When CrHf₄N₆Ti (space group Cmmm, No. 65) is calculated with DFT-PBE, the V/N is 11.1 Å³/atom.

When hexagonal iron selenide (space group P6₃/mmc, No. 194) is calculated with DFT (LDA), the net magnetization is 1.05 Bohr magnetons per atom.

We ran HSE06@PBE on a neutral Ga monovacancy (V(Ga)) in wurtzite gallium nitride (space group P6₃mc, No. 186) (periodic cell with 36 atoms) and found that its calculated largest Eg near the Fermi energy is 1.399 eV, its calculated electronic gap between occupied and empty levels is 0.478 eV, its net spin magnetization integrated over the cell is 3 μ_B and its maximum site-projected spin moment is 0.233 μ_B. Experiment gives undoped GaN (P63mc) a band gap of 3.34 eV.

When CrCuFeNi (space group P4mm, No. 99) is calculated with DFT-PBEsol, the lattice parameter a is 2.423 angstrom, the c is 7.436 angstrom, the ρ is 8.754 g/cm^3, the mean nearest-neighbor separation is 2.423 angstrom and the shortest interatomic distance is 2.423 angstrom.

When ZnSiP₂ (zinc silicon phosphide) (space group R3m, No. 160) is calculated with DFT-PBE, the density of states within about 0.4 eV of the Fermi energy is 0.150 states/eV per atom.

We ran DFT (LDA) on a (100) thin film of CaN₂ (calcium diazenide) (~9 Å thick) and found that its density of states within about 0.2 eV of the Fermi energy is 0.550 states/eV per atom.

We ran DFT-PBE on Si replacing Sb (Si(Sb)) (next to 1 Ga and 3 In) in AlGa₃InSb₅ (space group Cm, No. 8) (1 of 15 replaced) and found that its lattice parameter a is 7.682 angstrom, its b-axis lattice constant is 4.441 angstrom, its c is 18.22 angstrom, its average bond length at the dopant site (4 nearest neighbors) is 2.540 angstrom and its change in cell volume per atom is -2.115 %.

We ran rev-vdW-DF2 on Bi3TeSe2 (space group P3m1) and found that its lattice parameter a is 4.317 angstrom and its c is 23.38 angstrom.

We ran DFT-r2SCAN on ClCs₂F₅Pt (space group I4mm, No. 107) and found that its relative permittivity εr (electronic contribution, averaged over directions) is 2.407, its n_avg (long-wavelength limit, mean over directions) is 1.551 and its ne − no is 0.038.

When RuNiSi2 (space group P21) is calculated with DFT-PBEsol (remark: without LO-TO splitting), the highest phonon wavenumber at q = 0 (without LO–TO splitting) is 440 1/cm.

When rock-salt lead telluride(001) (12.9 Å slab) is calculated with DFT-PBEsol, the calculated smallest direct gap is 1.008 eV. Measurements on bulk PbTe (rocksalt, Fm-3m) find a smallest direct gap of 0.32 eV (300 K, direct).

We ran rev-vdW-DF2 on a neutral Pd-on-Se antisite (Pd(Se)) in PdSSe (space group P2₁/c, No. 14) (24-atom supercell, elemental reference states) and found that its defect formation enthalpy ΔHf is 1.10 eV.